Simulation summary

| Formula | Symmetry | Theory | Atomic volume [Å³ per atom] | experiment |
|---|---|---|---|---|
| scheelite-type HfGeO$_{4}$ | - | HSE06 | 10.3 | volume = 10.34 Å³/atom (diffraction) |
| Ni6O7 | P-1 | r2SCAN+U | 9.5 | - |